Tersoff (force field) run on orthorhombic Ge3Si5 (space group Cmm2), pressurized to 2 GPa finished: lowest optical phonon at the zone centre (negative if imaginary) = 172.8 cm⁻¹
PET-OMat-S (machine-learned potential) run on cubic MgNb3 (space group Pm-3n), biaxially strained by +1% in the (001) plane finished: energy relative to the unstrained cell = 1.034 meV/atom, mean in-plane stress, positive in tension = 0.973 GPa
PBE+D3(BJ) run on TiSn2S6 (space group P-3m1) finished: mean electron effective mass = 0.98 electron masses
HSE06@PBE run on monoclinic GeSn5O6 (space group Cm), fixed CdSn5O6 cell finished: calculated band gap = 1.2 eV
r2SCAN meta-GGA run on tetragonal CoCuAl2 (space group P4mm) finished: density of states within about 0.2 eV of the Fermi level = 0.387 states/eV per atom, mean Fermi velocity = 4.805 10⁵ m/s, spin polarisation near the Fermi level = -16.01 %, largest spin moment on one atom = 1.030 μB
WC run on tetragonal La2BiAlO6 (space group P4/mmm) (remark: doubtful: it includes the strain energy of another functional's geometry) finished: formation energy = -2.4 eV per atom
DFT (PBE) run on beta-GaAlO3 (remark: doubtful: it includes the strain energy of another functional's geometry) finished: formation energy = -2.3 eV per atom
DFT-LDA run on monoclinic SnSSe (space group Cc), -1.6% uniaxial strain parallel to [010] finished: mean electron effective mass = 0.24 electron masses
HSE06@PBE run on orthorhombic Rb5LiS6 (space group Amm2) finished: calculated band gap = 2.5 eV
AM05 run on tetragonal ZnIn2O4 (space group I4/mmm), fixed ZnLa2O4 cell finished: density of states within about 0.2 eV of the Fermi level = 0.119 states/eV per atom
DFT (PBE) run on hexagonal Lu2FeGa3 (space group P6_3/mmc) finished: lattice constant a = 8.759 Å, lattice constant c = 6.700 Å
r2SCAN meta-GGA run on antifluorite Li2O, pressurized to 3 GPa (remark: doubtful) finished: hole mass (harmonic mean over directions) = 1.416 m_e
DFT (PBEsol) run on TiNbGe4 (space group F222), at 10 GPa finished: volume = 15 Å³ per atom
DFT (PBE) run on HfSiS (space group P4/nmm) (remark: without LO-TO splitting) finished: highest zone-center phonon frequency = 350 cm⁻¹
AM05 run on tetragonal Zn2SSe (space group P-4m2) finished: calculated band gap = 1.6 eV
PBEsol+D3 run on γ-CuI (space group F-43m), biaxially strained by -1.5% in the (111) plane finished: hole mass (harmonic mean over directions) = 0.430 m_e, energy relative to the unstrained cell = 2.810 meV/atom, mean in-plane stress, positive in tension = -1.140 GPa [lab value: unstrained CuI (F-43m): hole mass = 1.4 m_e (from emission band temperature shift, exciton-electron collision emission)]
DFT (PBEsol) run on rhombohedral YAlO3 (space group R-3), biaxially strained by +0.5% in the (0001) plane finished: lattice constant a = 5.232 Å, lattice constant c = 14.25 Å, density = 4.833 g/cm³, mean distance to the nearest neighbour = 1.972 Å, shortest distance from O to its first shell of neighbours = 1.922 Å, longest distance from O to its first shell of neighbours = 2.173 Å [lab value: YAlO3 (orthorhombic, Pnma): density = 5.35 g/cm³ (single crystal, undoped)]
LAK run on trigonal Sc2GaN3 (space group P-3m1), biaxially strained by +2.4% in the (0001) plane finished: volume = 11 Å³ per atom
r2SCAN meta-GGA run on TaTi2Al6 (space group C222) finished: density of states within about 0.2 eV of the Fermi level = 0.993 states/eV per atom
r2SCAN meta-GGA run on hexagonal TaTi2C2Si (space group P-6m2) finished: volume = 12 Å³ per atom
SevenNet-l3i5+D3(BJ) (machine-learned potential) run on monoclinic AuAsP2Se7 (space group C2) finished: bulk modulus = 27 GPa
DFT-LDA run on trigonal Se (space group P3121), +2% uniaxial strain along [11-20], other dimensions held (remark: doubtful: it relaxed to a cell whose proportions differ from the given one's by over 8%) finished: calculated smallest direct gap = 0.273 eV [lab value: unstrained Se (P3221): smallest direct gap = 1.95 eV (at an unstated temperature)]
HSE06@PBE run on WO2 (space group P63/mmc) finished: calculated band gap = 1.9 eV
CHGNet 0.3.0 (machine-learned potential) run on TaTe2, freestanding sheet, biaxial in-plane strain ε = +1.5% finished: lowest optical phonon at the zone centre (negative if imaginary) = 60.46 cm⁻¹